[PET-OMAD-S (machine-learned potential)] Ag3Pd2Sn (C2), at 2.5 GPa: volume = 16.3 Å³/atom
[DFT-r2SCAN] ordered AgGe0.5Si0.5Te2 (Fmm2), +1% uniaxial strain along [001]: volume = 30.8 Å³/atom
[TM] LaIrH6 (R-3m): volume = 9.0 Å³/atom
[LDA+U] monteponite (cadmium(II) oxide): volume = 12.6 Å³/atom; vs experiment: volume 12.94 Å³/atom (diffraction)
[DFT-r2SCAN] Mo5CoPd3Pt (Pmm2): volume = 14.7 Å³/atom
[DFT-PBEsol] ordered In0.5Ga0.5Sb0.5As0.5 (Cm): volume = 28.4 Å³/atom
[DFT-PBEsol] orthorhombic perovskite strontium molybdate(IV) (Imma), -0.8% biaxial strain in the (001) plane: volume = 12.2 Å³/atom
[DFT-PBEsol] MnPd5As (P4/mmm), -2% biaxial strain in the (001) plane (remark: not the ground state): volume = 14.9 Å³/atom